| Compound | Symmetry | System | Method | Result | lab value |
|---|---|---|---|---|---|
| defect chalcopyrite Ga2ZnS4 | I-4 | +1% (001) biaxial strain | HSE06@PBE | computed minimum direct band gap 3.396 eV | - |
| ordered CuAl0.5Ga0.5O2 | P-3m1 | - | DFT-PBEsol | density 5.755 g cm⁻³; mean nearest-neighbour (NN) spacing 1.871 Å; unit-cell parameter a 2.907 Å; c 11.35 Å; ⟨d⟩ from the Al site to its 6 NNs 1.927 Å | - |
| SnCaO3 | R-3 | - | DFT-PBEsol | computed minimum direct band gap 3.345 eV | - |
| Lu4IrAuAg2 | R-3m | -1.2% uniaxial strain along [0001] | DFT-PBEsol | DOS within ~0.2 eV of EF 0.560 states/eV per atom; energy relative to the unstrained structure 1.245 meV per atom; uniaxial stress (tension positive) -1.710 GPa | - |
| Ti2Ag | I4/mmm | +3% uniaxial strain along [110] | DFT (LDA) | lowest optical phonon frequency at Γ (imaginary shown as negative) 130.8 cm-1 | - |
| beta-Si3N4 | - | under 10 GPa | GFN1-xTB (tight binding) | lowest optical phonon frequency at Γ (imaginary shown as negative) 133.1 cm-1 | - |
| ordered Ga0.5Al0.5N | P3m1 | cell parameters taken from InAlN2 | DFT-HSE06 | computed band gap 2.83 eV | - |
| Fe | I4/mmm | - | DFT-r2SCAN | mean atomic volume 11.4 Å³/atom | Fe (Im-3m): volume 11.78 Å³/atom (diffraction) |